r2SCAN+D3(BJ) run on AlCTa₂ (R3̄m) finished: atomic volume = 14.4 Å3/atom
PET-OMat-S+D3(BJ) (machine-learned potential) run on GeBiTe2Se (C2), +1% biaxial strain in the (001) plane finished: atomic volume = 31.2 Å3/atom
TM run on Cu₃Rh (Cmmm) finished: atomic volume = 12.1 Å3/atom
PBEsol run on HfN₄VZr₂ (Pmmm) finished: atomic volume = 11.0 Å3/atom
HSE06 run on PbS₂ (Fd3̄m) finished: atomic volume = 26.2 Å3/atom
HSE06 run on Al₆O₁₂Te (R3̄) finished: atomic volume = 9.0 Å3/atom
MACE-MPA-0 (machine-learned potential) run on HgO₆RuSr₂ (C2/m) finished: atomic volume = 14.5 Å3/atom
SG4 run on OTeY (Cmce) finished: atomic volume = 20.1 Å3/atom
r2SCAN run on chalcopyrite MgSb₂Si finished: atomic volume = 30.3 Å3/atom
GAM run on CdPt₅ (Cmmm) finished: atomic volume = 16.5 Å3/atom
r2SCAN run on AgAlSr₂ (Fm3̄m) finished: atomic volume = 30.5 Å3/atom
r2SCAN run on MgO (P63/m) finished: atomic volume = 14.2 Å3/atom; vs measured: MgO (Fm-3m): volume 9.34 Å³/atom (diffraction)
PBEsol run on MnFePt4Ni4 (P2/m) (remark: not the ground state) finished: atomic volume = 12.9 Å3/atom
optB86b-vdW run on GeRu₄Si₃ (R3), at a pressure of 8 GPa finished: atomic volume = 13.1 Å3/atom
MACE-MPA-0 (machine-learned potential) run on Ca₃O₄Pt (I4/mmm) finished: atomic volume = 14.4 Å3/atom
rSCAN run on PtV (Pm3̄m) finished: atomic volume = 15.1 Å3/atom; vs measured: PtV (P4/mmm): volume 14.08 Å³/atom (diffraction)
r2SCAN run on CoLi₂O₂S₂Sr₂ (I4/mmm), under uniaxial strain of -0.75% in the [001] direction finished: atomic volume = 16.1 Å3/atom
PBEsol run on InGa4Sb5 (I-4m2) finished: atomic volume = 29.7 Å3/atom
PET-OMAD-S+D3(BJ) (machine-learned potential) run on BiSbSe₂Te (P2₁/m), at a pressure of 3 GPa finished: atomic volume = 25.9 Å3/atom
r2SCAN run on AgMgO₆SSe (Cm) finished: atomic volume = 14.2 Å3/atom
optPBE-vdW run on BaOSZn (P3m1) finished: atomic volume = 22.0 Å3/atom; vs measured: BaOSZn (Cmcm): volume 19.47 Å³/atom (240 K, diffraction)
GFN1-xTB (tight binding) run on Mo₂S₅SeTi (P3m1) (remark: doubtful: it relaxed to a cell whose proportions differ from the given one's by over 8%) finished: atomic volume = 17.9 Å3/atom
vdW-DF3-opt2 run on CuGaHf₂ (Fm3̄m) finished: atomic volume = 17.1 Å3/atom
LDA run on MgCd3Te4 (P3m1) finished: atomic volume = 33.1 Å3/atom
LDA run on AgHf₂Ti (P4/mmm) finished: atomic volume = 18.3 Å3/atom
r2SCAN run on Pb₂STe (I4̄2d) finished: atomic volume = 41.5 Å3/atom
HISS run on BiO₁₂Y₆ (R3̄) finished: atomic volume = 13.7 Å3/atom
TM run on As₂B₃InSb₂ (Amm2), -4.5% equibiaxial strain in (001) (remark: doubtful: it relaxed to a cell whose proportions differ from the given one's by over 8%) finished: atomic volume = 17.8 Å3/atom
LDA run on FeTe (P6₃/mmc) (remark: doubtful) finished: atomic volume = 17.8 Å3/atom; vs measured: volume 17.67 Å³/atom (diffraction)
r2SCAN run on Ge₂Si (P3m1), -0.75% equibiaxial strain in (0001) finished: atomic volume = 21.5 Å3/atom
HSE06 run on CaN₂Sb₂Sr (Pm) finished: atomic volume = 22.4 Å3/atom
r2SCAN run on Ba2InPO6 (Fm-3m), +1.5% biaxial strain in the (001) plane finished: atomic volume = 12.6 Å3/atom